Task: estimate the HSE06+D3 result for Sb2Te2S (space group R-3m) (temperature: 300).
Answer: HSE06 BTE lattice thermal conductivity κ$_{L}$ in the best-conducting direction at room temperature 2.53 W/(m K), direction-averaged LTC in the isotopically pure limit at room temperature (phonon BTE at the HSE06 level) 2.07 W/(m K), fraction of the scattering of heat-carrying phonons arising from four-phonon (4ph) processes in an HSE06 Boltzmann transport calculation at room temperature 12.0 %, MFP below which phonons contribute 50% of κ$_{lat}$ at room temperature (HSE06, BTE) 8.3 nm, lattice thermal conductivity along the a axis at room temperature from the Boltzmann transport equation with HSE06 2.53 W/(m K) and BTE-calculated LTC along the b axis at room temperature using HSE06 2.53 W/(m K)

Q: What does r2SCAN give for YZr$_{4}$O$_{9}$ (space group P1)?
A: The incompressibility is 191 GPa.

Q: What does the bands' velocities (r²SCAN, with PBEsol's spin-orbit correction) give for ScHfN$_{2}$ (space group I4$_{1}$/amd) (spin-orbit: if heavy)?
A: The Drude plasma energy at the r2SCAN level, with any correction for the spin-orbit interaction is 6.75 eV.

Q: What does HSE06 give for BiAlO$_{3}$ (space group Pcca)?
A: The heat of formation is -2.10 eV atom⁻¹.

Q: What does Boltzmann equation in r²SCAN give for ordered Ga0.75Al0.25Bi (space group P-43m) (remark: without scattering by electrons; metallic, and in good metals electrons carry most of the heat; the lattice part leaves out scattering by electrons, so may be too high)?
A: The κ$_{L}$,max/κ$_{L}$,min at room temperature (r2SCAN, BTE) is 1.00, the 300 K lattice thermal conductivity (LTC) in the lowest-κ direction from r2SCAN Boltzmann transport calculations is 18.49 W/(m K) and the r2SCAN direction-averaged lattice thermal conductivity κ$_{L}$ at room temperature is 18.49 W/(m K).

Q: What does r2SCAN give for AgCr$_{2}$Te$_{4}$ (space group Fd-3m)?
A: The heat of formation is -0.39 eV atom⁻¹.

Task: estimate the anisotropic Eliashberg theory in r²SCAN result for Ti$_{2}$Si (space group I4/mcm).
Answer: T$_{c}$ (anisotropic Eliashberg, r2SCAN, any SOC correction included) 0.0 K

Q: What does perturbation theory (r²SCAN) give for wurtzite MgTe?
A: The ion-clamped dielectric constant passed to AMSET is 5.0.

Q: What does r2SCAN give for a (201)-oriented YRhGa surface (space group Pnma)?
A: The surface formation energy is 1.46 J m-2.

Q: What does the bands' velocities (r²SCAN, with PBEsol's spin-orbit correction) give for Hf3Tc2In (space group P4/mmm)?
A: The r2SCAN plasma frequency is 3.68 eV.

Q: What does r2SCAN give for a (11-21)-oriented MnFeAs surface (space group P-62m)?
A: The surface formation energy is 0.90 J m-2.

Task: estimate the r²SCAN+rVV10 result for Na$_{10}$CaSn$_{12}$ (space group I-43m).
Answer: mean atomic volume 30.1 Å3/atom
Experiment gives it a volume of 30.42 Å³/atom (293 K, diffraction).

Task: estimate the r²SCAN with independent particles and r²SCANh's gap, where absorption reaches 1 per μm result for stannite Cu$_{2}$CdSiTe$_{4}$ (gap: own, wavelength: 1550, thickness: 500).
Answer: photon energy at α = 1 × 10⁴ cm⁻¹ 1.36 eV

Task: estimate the r²SCAN+rVV10 result for RhBO3 (space group R-3c).
Answer: density ρ 6.01 g/cc, decomposition energy (negative if stable) -40 meV per atom and atomization energy per atom 5.94 eV atom⁻¹

Task: estimate the r²SCAN+rVV10 result for a (150)-oriented V$_{5}$Cr surface (space group Cmmm).
Answer: vacuum work function 3.86 eV

Q: What does HSE06 give for CdGa$_{4}$As$_{4}$S (space group R3m)?
A: The smallest vertical energy difference, up to 5 eV, between the electron band and the next band near the conduction band edge in HSE06 is 0.28 eV.